{"compound": "Sr2CdBiAs", "space_group": "Cmc21", "method": "r²SCAN+rVV10", "calculated band gap [eV]": 0.6}
{"compound": "K7O2I3", "space_group": "Cmmm, no. 65", "method": "HSE06", "calculated band gap [eV]": 2.4}
{"compound": "C5H6AgClN4O6", "space_group": "P-1, no. 2", "method": "r²SCAN+rVV10", "calculated band gap [eV]": 2.8}
{"compound": "Ga2Te5", "space_group": "Cc, no. 9", "method": "HSE06", "calculated band gap [eV]": 1.2, "observed": "Ga2Te5 (I4/m): smallest direct gap = 1.36 eV (film, optical absorption corrected for scattering)"}
{"compound": "CsSbBr6", "space_group": "C2/m", "method": "HSE06", "calculated band gap [eV]": 1.6}
{"compound": "LiTa3O8", "space_group": "P21/c", "method": "HSE06", "calculated band gap [eV]": 5.2}
{"compound": "Pt2Cu5Au2", "space_group": "C2/m, no. 12", "method": "r2SCAN", "calculated band gap [eV]": 0.0}
{"compound": "Pb2HgI4", "space_group": "R-3m, no. 166", "method": "HSE06", "calculated band gap [eV]": 2.5}
{"compound": "Cr3CoP4", "space_group": "Pm, no. 6", "method": "HSE06", "calculated band gap [eV]": 0.0}
{"compound": "TaPtS5", "space_group": "Cmcm, no. 63", "method": "HSE06", "calculated band gap [eV]": 0.0}
{"compound": "BaFe2GeN2", "space_group": "P2_1/m, no. 11", "method": "HSE06", "calculated band gap [eV]": 0.2}
{"compound": "Li2AgLaI6", "space_group": "R3", "method": "r²SCAN+rVV10", "calculated band gap [eV]": 3.1}
{"compound": "Bi3SBr7", "space_group": "P3m1", "method": "HSE06", "calculated band gap [eV]": 3.0}
{"compound": "RbLiLa2O4", "space_group": "Cmcm", "method": "HSE06", "calculated band gap [eV]": 4.7}
{"compound": "Rb2SrZn3F12", "space_group": "R-3m, no. 166", "method": "HSE06", "calculated band gap [eV]": 0.0}
{"compound": "NaRh(CO3)2", "space_group": "R-3", "method": "HSE06", "calculated band gap [eV]": 3.9}
{"compound": "AgInO(SeO4)", "space_group": "C2/c", "method": "HSE06", "calculated band gap [eV]": 2.3}
{"compound": "NaAg2BiO4", "space_group": "P4/nmm, no. 129", "method": "HSE06", "calculated band gap [eV]": 0.0}
{"compound": "SrNiGe", "space_group": "C2/m, no. 12", "method": "HSE06", "calculated band gap [eV]": 0.0}
{"compound": "InGa5Sn4", "space_group": "P4/mmm", "method": "HSE06", "calculated band gap [eV]": 0.0}
{"compound": "Y2Ti3O9", "space_group": "Pnma, no. 62", "method": "HSE06", "calculated band gap [eV]": 3.9}
{"compound": "MgCdTi2O6", "space_group": "R3, no. 146", "method": "HSE06", "calculated band gap [eV]": 4.8}
{"compound": "Cs2TlCrF6", "space_group": "Fm-3m, no. 225", "method": "r²SCAN+U", "calculated band gap [eV]": 4.1}
{"compound": "Rb4Nd3ErO8", "space_group": "R-3m, no. 166", "method": "HSE06", "remark": "4f levels left out", "calculated band gap [eV]": 4.8}